According to BEEF-vdW, szomolnokite (FeSO4·H2O) in C2/c has an isotropic shear modulus of 23.2 GPa, an isotropic Young's modulus of 59.3 GPa, an isotropic Poisson's ratio of 0.278, an elastic constant C11 of 95.5 GPa, an elastic constant C12 of 48.3 GPa and an elastic constant C13 of 24.8 GPa. At the DFT-PBE level, sinoite (N2OSi2) shows an elastic constant C33 of 313 GPa, an elastic constant C44 of 132 GPa and an elastic constant C66 of 73.3 GPa. Experiment gives O4VY (I41/amd) a volume of 13.28 Å³/atom (diffraction). According to r2SCANh, zircon-type O4VY has a volume of 13 Å³/atom. In experiments on CeCu2Si2 (I4/mmm), a = 4.092, c = 9.91 Å (198 K, diffraction). At the BEEF-vdW level, CeCu2Si2 (cerium copper silicide) in I4/mmm shows a lattice constant a of 4.101 Å and a lattice constant c of 9.954 Å. When MgO4W (P2/c) is measured, the formation enthalpy is -345.2 kcal/mol (298 K). According to vdW-DF3-opt2, wolframite-type MgO4W has a formation energy of -2.6 eV/atom. According to SCAN, C14 HfMn2 in P63/mmc has a spin moment of Hf of 0.01 μB and a spin moment of Mn of 2.88 μB. In the lab, EuVO4 (I41/amd) shows a = 7.236, c = 6.366 Å (powder XRD at ambient conditions). According to AM05, EuVO4 in I41/amd has a lattice constant a of 7.262 Å and a lattice constant c of 6.334 Å. According to MS2, Mo2BC in Cmcm has an elastic constant C33 of 593 GPa, an elastic constant C44 of 179 GPa and an elastic constant C66 of 185 GPa. As measured, Ca3Fe2O12Si3 (Ia-3d) has a volume of 10.98 Å³/atom (350 K, diffraction). At the r2SCAN+U, at 300 K with vibrations level, andradite garnet Ca3Fe2O12Si3 shows a volume of 11 Å³/atom. Measurements on F4LiY (I41/a) find a band gap of 10.48 eV. At the B3LYP level, tetragonal F4LiY (on the r2SCAN structure) shows a calculated band gap of 10.6 eV. In experiments on Er (P63/mmc), the saturation moment per atom is 9.1 μB. At the r2SCAN+rVV10 level, hcp Er (remark: 4f moments left out) shows a magnetic moment of 0.6 μB/atom. Experiment gives CaMg2Bi2 (P-3m1) a volume of 29.57 Å³/atom (173 K, diffraction). According to r2SCAN-L, intermetallic CaMg2Bi2 in P-3m1 has a volume of 30 Å³/atom.